| Formula | Space group | Case | Theory | Remark | Calculated smallest direct gap [eV] | experiment |
|---|---|---|---|---|---|---|
| PbI2 | Cmce | sheet, 4 layers | rSCAN | - | 2.692 | PbI2 (R-3m): band gap 2.8 eV (film, 2 layers, scanning tunnelling spectroscopy) |
| ordered TlCl₀.₅I₀.₅ | Amm2, no. 38 | sheet, 3-layer | HSE06@PBE | - | 1.991 | - |
| GeP | C2/m | - | LDA | - | 0.347 | band gap 0.9 eV |
| SnGeSeTe | R3m, no. 160 | (112̄0) surface, 6.3 Å thick film | HSE06 | - | 1.322 | - |
| ordered Sc₀.₆Al₀.₄N | C2/m, no. 12 | (100) surface, 13.2 Å thick film | PBEsol | - | 0.989 | - |
| Pb5SeTe4 | R-3m | - | HSEsol | - | 0.936 | - |
| Zn₂HgCdS₄ | Cm, no. 8 | (010) surface, 9.9 Å thick film | r2SCAN | - | 2.030 | - |
| monoclinic InSe | - | sheet, 2-layer | PBE0@PBE | - | 2.948 | bulk InSe (rhombohedral, R3m): smallest direct gap 1.35 eV |
| ordered Hf₀.₅Ti₀.₅O₂ | - | (001) film, approximately 7 Å thick, indexed in the unit cell of the ordered structure | HSE06 | - | 5.042 | - |
| Bi₃SbTe₆ | Cm, no. 8 | sheet, 1L | HSEsol | - | 1.523 | - |
| CaCdBr4 | P2/m | sheet, 3 layers | HSE06@PBE | - | 4.370 | - |
| α-quartz SiO₂ | - | - | HSE06+D3(BJ) | - | 7.877 | SiO2 (P42/mnm): optical gap 8.75 eV (single crystal, 290 K, optical absorption threshold) |
| MgGeN₂ | P3m1, no. 156 | (112̄0) surface, 11.2 Å thick film | HSE06 | - | 1.857 | MgGeN2 (Pna21): band gap 4.28 eV (film, optical transmittance) |
| Sn₃ZrS₈ | P2/m, no. 10 | sheet, 1L | HSE06@PBE | - | 2.258 | - |
| YCl₃ | C2/m, no. 12 | - | HSE06@PBE | - | 6.197 | - |
| BiSnSbTe₄ | R3m, no. 160 | - | LDA | doubtful: the gap is so narrow that the bands may be crossed or inverted | 0.051 | - |
| Si₂CN₄ | Aea2, no. 41 | (100) surface, 5.5 Å thick film | HSE06@PBE | - | 5.088 | - |
| LiI | - | (110) film, approximately 10 Å thick, with Ag on the outermost Li sites | PBEsol | - | 1.702 | - |
| BaSnS2 | - | (010) film, about 12 Å thick | PW91 | - | 1.898 | - |
| Zn₃CdMgS₅ | R3m, no. 160 | - | WC | - | 1.920 | - |
| BNbO4 | I41/amd | (110) surface, 8.9 Å film | HSE06@PBE | - | 4.694 | - |
| orthorhombic GeS | Pnma | sheet, 3 layers | LDA | - | 1.339 | bulk GeS (Pnma): smallest direct gap 1.6 eV (single crystal, room-temperature absorption) |
| AlGaNP | P3m1, no. 156 | (112̄0) surface, 5.3 Å thick film | PBEsol | - | 1.244 | - |
| PbSbO₂Br | I4mm, no. 107 | (100) surface, 5.9 Å thick film | HSE06 | - | 2.096 | bulk PbSbO2Br (alloy, I4/mmm): band gap 2.67 eV (UV/Vis diffuse reflectance) |